Computed values

Q: What does GGA-PBEsol give for cubic FeMoCr2 [Fm-3m, #225] (remark: not the ground state)?
A: The energy of formation is 0.2 eV/atom.

Task: estimate the PET-OMat-S (machine-learned potential) result for hexagonal GaZr6Si [P-6m2, #187].
Answer: energy of formation -0.3 eV/atom

Q: What does GGA-PBEsol give for cubic BaKP [F-43m, #216]?
A: The energy of formation is -0.7 eV/atom.

Task: estimate the HSE result for monoclinic GaIn5 [C2/m, #12].
Answer: energy of formation 0.0 eV/atom

Task: estimate the TM result for rhombohedral Al3IrTi2 [R-3m, #166].
Answer: energy of formation -0.6 eV/atom

As measured, Pd3Y (Pm-3m) has a formation enthalpy of -316 kJ/mol (direct synthesis calorimetry).
Q: What does r²SCAN give for L12 Pd3Y?
A: The energy of formation is -0.9 eV/atom.

Q: What does MACE-MPA-0 (machine-learned potential) give for La2IrGaSb [P4/mmm]?
A: The energy of formation is -0.8 eV/atom.

Q: What does PET-OMAD-S (machine-learned potential) give for orthorhombic SnCd4Te5 [Immm, #71]?
A: The energy of formation is -0.3 eV/atom.

Q: What does SCAN+rVV10 give for orthorhombic YSeI [Pmmn, #59]?
A: The energy of formation is -2.0 eV/atom.

Task: estimate the GGA-PBEsol result for tetragonal Cu4Mo [I4/m, #87].
Answer: energy of formation 0.3 eV/atom

Q: What does DFT-LDA give for monoclinic C2HgN2Se2 [P21/c, #14] (remark: doubtful: it includes the strain energy of another functional's geometry)?
A: The energy of formation is 0.5 eV/atom.

Q: What does TPSS give for tetragonal Pt2Nb [I4/mmm, #139] (remark: doubtful: it includes the strain energy of another functional's geometry)?
A: The energy of formation is -0.6 eV/atom.

Task: estimate the rMS-RPBEl result for orthorhombic Fe5As [Cmmm, #65] (remark: doubtful: it includes the strain energy of another functional's geometry).
Answer: energy of formation 0.0 eV/atom

Q: What does GGA-PBEsol give for cubic OsTaLiSi [F-43m, #216]?
A: The energy of formation is -0.5 eV/atom.

Task: estimate the HSE result for hexagonal Sn2Ag2Ni [P-6m2, #187].
Answer: energy of formation 0.0 eV/atom

Q: What does PET-MAD-S 1.6 (machine-learned potential) give for tetragonal Ti2ScSi2 [P4/mbm, #127]?
A: The energy of formation is -0.7 eV/atom.

Q: What does AM05 give for trigonal RbCs2Br3 [P-3m1, #164] (remark: doubtful: it includes the strain energy of another functional's geometry)?
A: The energy of formation is -1.8 eV/atom.

Task: estimate the MACE-MPA-0 (machine-learned potential) result for trigonal ZrSc2Ba3S9 [P-3m1, #164].
Answer: energy of formation -1.7 eV/atom

Q: What does r²SCAN give for Mg3CdO4 [P3m1]?
A: The energy of formation is -2.4 eV/atom.

Q: What does HSE give for tetragonal AgPtSc2 [P4/mmm, #123] (remark: doubtful: it includes the strain energy of another functional's geometry)?
A: The energy of formation is -0.9 eV/atom.

Q: What does GGA-PBEsol give for cubic In2LiIr [Fm-3m, #225]?
A: The energy of formation is -0.3 eV/atom.

Q: What does MACE-MPA-0+D3(BJ) (machine-learned potential) give for monoclinic GaAuSTe [Cc, #9]?
A: The energy of formation is -0.3 eV/atom.

Q: What does OFR2 give for tetragonal BiLiCa [I4/mmm, #139]?
A: The energy of formation is -0.7 eV/atom.

Q: What does PET-OMAD-S (machine-learned potential) give for rhombohedral AgSr2NaCl6 [R3, #146]?
A: The energy of formation is -1.9 eV/atom.

Task: estimate the r²SCAN+SOC result for TaSiP [P4/nmm].
Answer: energy of formation -0.7 eV/atom

Q: What does r²SCAN give for tetragonal Ir6SiGe [I-42m, #121]?
A: The energy of formation is -0.2 eV/atom.

Q: What does r²SCAN give for tetragonal SnZn2GeSb4 [I-4, #82]?
A: The energy of formation is -0.1 eV/atom.

Task: estimate the DFT-LDA result for tetragonal Ti3B2 [P4/mbm, #127].
Answer: energy of formation -0.6 eV/atom

Task: estimate the AM05 result for tetragonal SnAg2LaGe [I4mm, #107].
Answer: energy of formation -0.5 eV/atom

Task: estimate the DFT-LDA result for rhombohedral In2Al3AsBi4 [R3m, #160].
Answer: energy of formation 0.0 eV/atom

Q: What does GGA-PBEsol give for monoclinic LaSrI5 [C2/c, #15]?
A: The energy of formation is -1.8 eV/atom.

Q: What does GGA-PBEsol give for tetragonal InCuTi2 [P4/mmm, #123]?
A: The energy of formation is -0.1 eV/atom.